When PbSiC2 in R3m (-1% biaxial strain in the (0001) plane, indexed on the ordered cell) is calculated with HSE06@PBE, the calculated widest band gap in the vicinity of the Fermi level is 1.172 eV and the calculated HOMO-LUMO gap is 1.172 eV. We ran r2SCAN on CaNi2O4 in I4_1/a and found that its crystallographic density Dx is 4.657 g/cm^3, its mean nearest-neighbour distance is 1.905 Å, its length of lattice vector a is 6.017 Å, its unit-cell parameter c is 8.723 Å and its average bond length from Ca to its 4 closest atoms is 2.181 Å. We ran PBEsol on ordered Zr0.5Ti0.5C in R-3m and found that its density of electronic states g(E) within roughly 0.4 eV on either side of the Fermi level is 0.169 states/eV per atom. When the (001) face of W2MoSi6 in C222 (film 13.2 angstroms in thickness) is calculated with r2SCAN, the work function φ is 4.20 eV. When the (010) surface of BaPI in Cc (12.7 Å film) is calculated with PBE (remark: doubtful: the cells may differ in a second way, such as a distortion that only some of them made, so their differences needn't come from the stated change), the conduction band minimum below the vacuum level is 3.89 eV. When Zn8Se3STe4 in I-4m2 is calculated with PBE+D4, the harmonic mean of the directional hole effective masses is 0.202 mₑ and the excess enthalpy over a mechanical mixture of P-4m2 Zn2SeTe and P-4m2 Zn2STe is 2.270 meV per atom. When hcp Ru in P6_3/mmc is calculated with PBEsol, the density of electronic states g(E) within roughly 0.2 eV on either side of the Fermi level is 0.791 states/eV per atom and the Fermi velocity averaged over the Fermi surface is 6.595 10⁵ m/s. When the (110) face of CoAl6 in Immm (film 11.3 angstroms in thickness) is calculated with PBEsol, the density of electronic states g(E) within roughly 0.2 eV on either side of the Fermi level is 0.458 states/eV per atom. Measurements on NbS2 (P63/mmc) find a = 3.31, c = 11.89 Å (hexagonal, two-layer) and a density of 4.41 g/cm³ (hexagonal). When 2H-NbS2 in P63/mmc is calculated with r2SCAN+D3(BJ), the length of lattice vector a is 3.334 Å, the unit-cell parameter c is 12.21 Å, the crystallographic density Dx is 4.437 g/cm^3, the mean nearest-neighbour distance is 2.472 Å and the mean interlayer distance is 6.105 Å. When Cr2AlAs in P2_1 is calculated with SevenNet-l3i5 (machine-learned potential), the softest optical mode frequency at q = 0 (negative if unstable) is 94.84 cm^-1. When RuIr3O8 in Cmmm is calculated with PBEsol, the density of electronic states g(E) within roughly 0.4 eV on either side of the Fermi level is 0.469 states/eV per atom, the G_VRH is 103.4 GPa, the VRH-averaged elastic modulus E is 277.9 GPa, the Poisson's ratio νH in the Hill approximation is 0.344, the longitudinal wave velocity of the polycrystalline aggregate is 6.411 km s⁻¹ and the speed of sound (shear waves, polycrystal) is 3.124 km s⁻¹. We ran LDA on a neutral titanium vacancy (site 1 of 2) in HfWTi2O8 in Cmm2 (24-atom supercell, referenced to the pure elements) (remark: doubtful: it includes the strain energy of another functional's geometry) and found that its defect formation energy is 5.18 eV. We ran SevenNet-l3i5 (machine-learned potential) on a neutral F vacancy (site 4 of 4) in AlF3 in Cmcm (24-atom cell, F-rich) and found that its defect formation energy is 6.79 eV. We ran PBE on the (010) face of CoTe2 in Pnnm (film 18.6 angstroms in thickness) and found that its density of electronic states g(E) within roughly 0.2 eV on either side of the Fermi level is 0.601 states/eV per atom. When the (100) face of FeNiB2 in Pmn2_1 (film 6.1 angstroms in thickness) is calculated with PBE (remark: doubtful), the E_surf is 2.98 J/m2. We ran r2SCAN on S substituting for As (site 4 of 5) in Al7P2As5 in R3m (1 in 15) (remark: doubtful) and found that its cell spin magnetic moment is 0.107 Bohr magnetons and its highest spin magnetic moment among all atomic sites is 0.008 Bohr magnetons. When a 2D sheet of ordered GeS0.25Se0.75 in Pmc2_1 (N = 2 layers) is calculated with LDA, the cleavage energy Ecl is 0.50 J/m2. Experimentally, WS2 (P63/mmc) has a band gap of 1.4 eV (indirect, bulk). We ran LDA on 2H-WS2 in P63/mmc and found that its calculated energy band gap is 0.92 eV. We ran PBE on the (11-20) face of Pb3C2Ge in P3m1 (film 6.0 angstroms in thickness) and found that its E_surf is -0.21 J/m2. We ran PBEsol on the (100) face of GdFe2Ge2 in I4/mmm (film 8.0 angstroms in thickness) and found that its work function φ is 4.21 eV. In the lab, bulk ZnS (P63mc) shows a band gap of 3.87 eV. When the (10-10) face of wurtzite ZnS (film 9.8 angstroms in thickness) is calculated with optB86b-vdW, the calculated min. direct gap is 2.248 eV. We ran PBEsol on L12 ScAl3 and found that its density of electronic states g(E) within roughly 0.4 eV on either side of the Fermi level is 0.321 states/eV per atom. When a neutral aluminum vacancy (site 1 of 2) in InAl2BP4 in P3m1 (supercell of 32 atoms) is calculated with revPBE (remark: doubtful: the moment doesn't fit the electron count, so bands are partly filled on this k-mesh), the cell spin magnetic moment is 0.778 Bohr magnetons and the highest spin magnetic moment among all atomic sites is 0.069 Bohr magnetons. We ran r2SCAN+rVV10 on a hafnium dopant on a niobium site (next to 3 C) in Nb4CN in P2_1/m (Hf doping level: 12.5%) and found that its density of electronic states g(E) within roughly 0.4 eV on either side of the Fermi level is 0.386 states/eV per atom. When a platinum dopant on a nickel site (site 2 of 2) in Fe3Ni2 in P4/mmm (Pt doping level: 25%) is calculated with PBE, the density of electronic states g(E) within roughly 0.4 eV on either side of the Fermi level is 0.854 states/eV per atom, the degree of spin polarisation around EF is -51.78 %, the cell spin magnetic moment is 18.24 Bohr magnetons and the highest spin magnetic moment among all atomic sites is 2.718 Bohr magnetons. We ran PBEsol on the (11-20) face of w-BN (film 7.6 angstroms in thickness) and found that its E_surf is 2.54 J/m2. We ran PBEsol on a neutral nitrogen vacancy (site 3 of 4) in ordered In0.25Al0.75N in Cm (supercell of 32 atoms) and found that its mean radial shift ⟨Δr⟩ of the defect's first neighbours (negative if inward) is -0.056 Å and its greatest distance moved by any host atom is 0.262 Å. When the (11-20) face of Al2GaP2As in P3m1 (film 7.9 angstroms in thickness) is calculated with HSE06+D3(BJ), the calculated min. direct gap is 2.183 eV. When P substituting for N (next to 1 Mo and 3 W) in WMoN2 in P3m1 (1 in 18) is calculated with PBEsol, the density of electronic states g(E) within roughly 0.4 eV on either side of the Fermi level is 0.647 states/eV per atom. When TiIrO4 in Cmmm is calculated with PBEsol, the length of lattice vector a is 6.415 Å, the cell length b is 6.454 Å and the unit-cell parameter c is 3.065 Å. We ran TPSS on NbWMo in P3m1 and found that its density of electronic states g(E) within roughly 0.4 eV on either side of the Fermi level is 0.491 states/eV per atom. We ran PBE0@PBE on InGa3P3As in Amm2 and found that its calculated energy band gap is 1.84 eV.